Crystal & Space group & experiment & Theory & Volume [Å^3/atom] \\
\hline
CuMgInTe3 & C2221, no. 20 & - & r2SCAN+rVV10 & 31.0 \\
tribarium silicate & I4/mcm, no. 140 & volume 16.62 Å³/atom (diffraction) & DFT-HSE06 & 16.7 \\